Calculated properties

formula & space group & case & method & remark & result & measured \\
\hline
AlSbO4 (aluminium antimonate) & Cmmm, No. 65 & - & HSE06 & - & calculated band gap 3.82 eV & - \\
(130)-oriented Hf3CSb surface & Cmcm, No. 63 & - & r²SCAN & - & electron work function 3.89 eV & - \\
Gd2CF2 & P-3m1, No. 164 & - & r²SCAN & - & net spin moment 0.00 μ_B/atom & - \\
Cs3IO5 & P4/nmm, No. 129 & - & r²SCAN & - & modulus of rigidity 10 GPa; modulus of elasticity 27 GPa & - \\
Zn2Ag3Ba & P6/mmm, No. 191 & - & r2SCAN+rVV10 & - & crystal density 7.82 g/cm3; signed distance to the hull of all other phases (positive above) 34 meV atom⁻¹; cohesive energy (E_coh) 2.69 eV atom⁻¹; total DOS at the Fermi energy 0.47 per eV per atom & - \\
Sb4Se3S3 & Pmc21, No. 26 & Cl_i & r2SCAN+rVV10, against HSE06's band edges & - & donor CTL below the CB minimum 0.57 eV; acceptor ionization energy ΔE_A from the valence band edge 0.92 eV; deepest defect transition level, from the nearer of the VBM and CBM 0.57 eV & - \\
Rh14Ba5B10 & Fmmm, No. 69 & - & r²SCAN & - & bulk elastic modulus 172 GPa & - \\
FeCeGe3 & I4mm, No. 107 & - & r²SCAN & - & formation energy from the elements -0.42 eV atom⁻¹ & - \\
Li2ZnSnS4 & Pc & - & r2SCAN+rVV10 & - & formation energy from the elements -1.05 eV atom⁻¹ & - \\
(031)-oriented Al9Ni2Y3 surface & Immm, No. 71 & no spin & r²SCAN & - & electron work function 3.77 eV & - \\
LaBa3O4 & C2/m, No. 12 & - & r²SCAN & - & formation energy from the elements -2.86 eV atom⁻¹ & - \\
HoCuW2O8 & P2/c & - & r²SCAN & - & volume 12.1 Å3/atom & volume 12.17 Å³/atom (diffraction) \\
CTe7S16 & R-3m, No. 166 & - & HSE06+D3 & - & crystal density 4.49 g/cm3; signed distance to the hull of all other phases (positive above) 423 meV atom⁻¹ & - \\
GeSi2Se6 & Ibam & - & r2SCAN+rVV10 & - & net spin moment 0.00 μ_B/atom & - \\
CaSc2O4 (calcium scandium oxide) & Pnma, No. 62 & compare: mixture & PBEsol against the same mixture relaxed again & - & PBEsol energy relative to the mixture of competing phases -15 meV atom⁻¹ & - \\
Ta11PtSi24 & C2 & (001) surface & r²SCAN & - & surface formation energy 1.99 J/m^2 & - \\
LaIr3 & R-3m & - & r²SCAN & - & net spin moment 0.00 μ_B/atom & - \\
ZrTiS6 & Pm & - & HSE06 & - & calculated band gap 1.47 eV & - \\
(110)-oriented TaBaK5P4 surface & Cc, No. 9 & - & r²SCAN & may be polar & surface formation energy 0.38 J/m^2 & - \\
(10-1)-oriented MoSc3N4 surface & P2/c, No. 13 & - & r2SCAN+rVV10 & - & E_vac − E_VBM 2.86 eV & - \\
AlB2-type vanadium diboride & P6/mmm, No. 191 & - & r²SCAN & - & modulus of rigidity 257 GPa; modulus of elasticity 597 GPa & Young's modulus 510 GPa \\
AlMg4Sc3 & P4mm, No. 99 & - & r²SCAN & the magnetic order is undecided & net spin moment 0.10 μ_B/atom & - \\
Y8Zr24BN32 & R3m & no spin & r²SCAN & - & crystal density 6.80 g/cm3; cohesive energy (E_coh) 6.91 eV atom⁻¹; total DOS at the Fermi energy 0.233 per eV per atom & - \\
(11-20)-oriented Bi3SbSe6 surface & R3m, No. 160 & - & r2SCAN+rVV10 & - & surface formation energy 0.56 J/m^2 & - \\
Y2In & Pnma & (010) surface & r²SCAN & - & electron work function 3.49 eV & - \\
GaNi3Mn & C2/m, No. 12 & - & r²SCAN & - & bulk elastic modulus 174 GPa & - \\
(20-21)-oriented In3Sr surface & P63/mmc, No. 194 & - & PBEsol & - & surface formation energy 0.62 J/m^2 & - \\
BaCu2SnSe4 (BCTSe) & Ama2, No. 40 & - & DD-r2SCANH with spin-orbit coupling & - & calculated band gap 1.49 eV & band gap 1.72 eV (orthorhombic) \\
BiBa4AsO & I4mm, No. 107 & - & r2SCAN+rVV10 & - & bulk elastic modulus 37 GPa & - \\
(21-32)-oriented Ga5Ca surface & P6/mmm, No. 191 & - & r2SCAN+rVV10 & - & surface formation energy 0.64 J/m^2 & - \\
AuGe4 & Ccce & - & r²SCAN & - & crystal density 8.51 g/cm3; signed distance to the hull of all other phases (positive above) 279 meV atom⁻¹; cohesive energy (E_coh) 3.51 eV atom⁻¹; total DOS at the Fermi energy 0.39 per eV per atom & - \\
(10-13)-oriented Ir3MnDy2 surface & P63/mmc, No. 194 & - & r²SCAN & - & surface formation energy 1.92 J/m^2 & - \\